Calculated properties

Q: What does LAK give for cesium cadmium indium telluride (CsCdInTe3) (C2/c, #15)?
A: The volume is 43.3 Å³ per atom.
When it is measured, the volume is 39.58 Å³/atom (293 K, diffraction).

Task: estimate the PBE+D3 result for Rb(H2SeO3)(HSeO3) (P212121).
Answer: volume 14.0 Å³ per atom
As measured, Rb(H2SeO3)(HSeO3) (P212121) has a volume of 13.74 Å³/atom (diffraction).

Task: estimate the revPBE+D3 result for FeB-type YPt.
Answer: volume 21.2 Å³ per atom

Q: What does rVV10 give for chromium hexacarbonyl (Pnma, #62)?
A: The volume is 14.7 Å³ per atom.
Experiment gives it a volume of 14.88 Å³/atom (11 K, diffraction).

Q: What does PBEsol give for thiospinel manganese thiochromite?
A: The volume is 17.1 Å³ per atom.
When it is measured, the volume is 18.45 Å³/atom (diffraction).

Q: What does MS2 give for half-Heusler MnPtSn (F-43m, #216)?
A: The volume is 19.7 Å³ per atom.
When MnPtSn (F-43m) is measured, the volume is 20.47 Å³/atom (diffraction).

Q: What does HSE06+D3 give for beta-gallium nitride?
A: The volume is 11.1 Å³ per atom.
Experimentally, GaN (P63mc) has a volume of 11.52 Å³/atom (diffraction).

Q: What does r2SCAN give for rutile-type manganese(II) fluoride?
A: The volume is 13.1 Å³ per atom.
Measurements on it find a volume of 13.10 Å³/atom (diffraction).

Q: What does PBE+D3 give for Tl3TaS4 (I-43m)?
A: The volume is 28.1 Å³ per atom.
Experiment gives it a volume of 28.20 Å³/atom (diffraction).

Q: What does PBE give for the Pd-In compound Pd2In3 (P-3m1, #164)?
A: The volume is 20.7 Å³ per atom.

Q: What does vdW-DF3-opt2 give for sylvanite (AgAuTe4)?
A: The volume is 27.8 Å³ per atom.
In the lab, it shows a volume of 27.81 Å³/atom (diffraction).

Q: What does MS2 give for copper iron selenide (P-42m, #111)?
A: The volume is 20.7 Å³ per atom.
Experimentally, CuFeSe2 (P-42c) has a volume of 21.12 Å³/atom (diffraction).